Simulation summary

Crystal & Symmetry & System & Method & Remark & Result & expt. \\
\hline
Ti3GaO6 & R3 & - & DFT (PBEsol) & - & formation energy -2.69 eV per atom & - \\
SnSb2Se2Te2 & - & sheet & rVV10 & doubtful & ionization energy 4.72 eV & - \\
δ2-molybdenum mononitride & - & - & DFT (PBEsol) & - & volume 9.8 Å³ per atom & MoN (P63mc): volume 10.01 Å³/atom (diffraction) \\
Mg2TlAlI8 & Cmmm & - & DFT (PBEsol) & - & formation energy -0.90 eV per atom & - \\
TiPBr & P3m1 & (0001)-plane biaxial strain: -1.5%, cell clamped out of plane & PBE+D3(BJ) & - & energy relative to the unstrained cell 4.556 meV/atom; mean in-plane stress, positive in tension -2.181 GPa & - \\
Ti3Co3Ge2Si & P-6 & (10-10)-plane biaxial strain: +3%, cell clamped out of plane & DFT (PBE) & doubtful & energy relative to the unstrained cell 26.16 meV/atom & - \\
MoWSe4 & P-3m1 & +2.4% uniaxial strain parallel to [11-20] & rSCAN & - & calculated band gap 0.82 eV & Mo0.5W0.5Se2 (monolayer, P63/mmc): optical gap 1.57 eV (monolayer, 300 K, photoluminescence) \\
Sr2CdReO6 & Fm-3m & - & DFT (PBEsol) & - & calculated band gap 0.00 eV & - \\
CuZn5O6 & P-4m2 & - & SevenNet-l3i5 (machine-learned potential) & - & bulk modulus 130 GPa & - \\
GaIn2BP4 & Pm & shear strain of +4.5% between the [010] and [001] directions & HSE06@PBE & - & calculated band gap 0.79 eV & - \\
L12 Fe3Ga & Pm-3m & -2.4% uniaxial strain along [001], other dimensions held & DFT (PBE) & - & lowest optical phonon at the zone centre (negative if imaginary) 189.3 cm⁻¹ & - \\
PbSnO2 & - & sheet, in-plane εxx = εyy = +1% & LAK & doubtful & ionization energy 5.90 eV & - \\
LaMn2Rh & Ama2 & - & DFT (PBE) & - & volume 18.5 Å³ per atom & - \\
NiSi & P213 & on the lattice of RuSi & PET-OMat-S (machine-learned potential) & - & bulk modulus 49 GPa & unstrained NiSi (P213): bulk modulus 161 GPa (powder, diamond anvil cell XRD at room temperature) \\
Cs2K2Co3O5 & P-1 & - & PBE+U & - & volume 18.2 Å³ per atom & - \\
HgZn2SeTe2 & P3m1 & - & DFT (PBEsol) & - & formation energy -0.34 eV per atom & - \\
K6InAuS4 & R-3 & - & DFT (PBEsol) & - & density 2.822 g/cm³; mean distance to the nearest neighbour 2.788 Å; lattice constant a 8.537 Å; lattice constant c 18.86 Å; mean distance from the K site to its 6 nearest neighbours 3.330 Å & - \\
Ni5CoSi2Ge & Amm2 & - & PET-OMat-S (machine-learned potential) & - & lowest optical phonon at the zone centre (negative if imaginary) 134.2 cm⁻¹ & - \\
Cd2Zn6S6TeSe & Pm & (100)-plane biaxial strain: +3%, cell clamped out of plane & PET-OMAD-S (machine-learned potential) & - & energy relative to the unstrained cell 17.75 meV/atom; mean in-plane stress, positive in tension 4.033 GPa & - \\
SrFe2Al2O7 & C2/c & - & DFT (r2SCAN) & - & largest spin moment on one atom 3.990 μB & - \\
CdHgZn3Te5 & Cm & - & DFT (PBEsol) & - & hole mass (harmonic mean over directions) 0.118 m_e & - \\
Au3Cu5Sn8 & Pm & - & PET-OMat-S (machine-learned potential) & without LO-TO splitting & highest zone-center phonon 231 cm⁻¹ & - \\
GeBi2Te4 & I-4m2 & - & SevenNet-0 (machine-learned potential) & without LO-TO splitting & highest zone-center phonon 102 cm⁻¹ & GeBi2Te4 (R-3m): highest zone-centre phonon 152 cm⁻¹ (single crystal, 300 K, Raman scattering) \\
PdAgCu2 & P4/mmm & - & DFT (PBE) & doubtful & mean Fermi velocity 8.249 10⁵ m/s & - \\
HfNi12Ga3 & P4/mmm & ε_biax = +2% in the (001) plane & DFT (LDA) & - & lattice constant a 3.624 Å; lattice constant c 13.54 Å; density 10.20 g/cm³; mean distance to the nearest neighbour 2.461 Å; shortest distance from Ni to its first shell of neighbours 2.442 Å; longest distance from Ni to its first shell of neighbours 2.569 Å & - \\
HfN & P63mc & - & DFT (PBEsol) & - & density of states within about 0.2 eV of the Fermi level 0.664 states/eV per atom; mean Fermi velocity 4.303 10⁵ m/s; shear modulus (Hill average) 41.92 GPa; Young's modulus (Hill average) 117.5 GPa; energy relative to the rocksalt structure 534.0 meV/atom; Poisson's ratio (Hill average) 0.402 & HfN (Fm-3m): Young's modulus 420 GPa (ceramic, 298 K, stoichiometric, porosity unknown); HfN (cubic, Fm-3m): Poisson's ratio 0.25; HfN (rock salt, Fm-3m): shear modulus 174 GPa \\
Hf3Nb2Al3 & P6_3/mcm & - & DFT (PBE) & - & calculated band gap 0.00 eV & - \\
NaBiSe2 & Fd-3m & - & HSE06@PBE & - & calculated band gap 1.95 eV & - \\
Ti2NbCo2Al3 & Pmm2 & -3.6% strain along [100], no Poisson relaxation & DFT (PBE) & - & density of states within about 0.2 eV of the Fermi level 0.909 states/eV per atom; spin polarisation near the Fermi level 11.62 %; largest spin moment on one atom 0.605 μB; energy relative to the unstrained cell 13.26 meV/atom; uniaxial stress, positive in tension -7.500 GPa & - \\
Li2O & Fm-3m & +1.2% biaxial strain in the (110) plane & WC & - & volume 8.5 Å³ per atom & unstrained Li2O (Fm-3m): volume 8.19 Å³/atom (diffraction) \\
TiCu & P4/nmm & (001)-plane biaxial strain: -4.5%, cell clamped out of plane & DFT (PBE) & - & density of states within about 0.2 eV of the Fermi level 0.565 states/eV per atom; mean Fermi velocity 4.167 10⁵ m/s; energy relative to the unstrained cell 62.23 meV/atom; mean in-plane stress, positive in tension -16.00 GPa & - \\
AlGaO3 & R3c & - & PBE+D3 & - & volume 9.3 Å³ per atom & - \\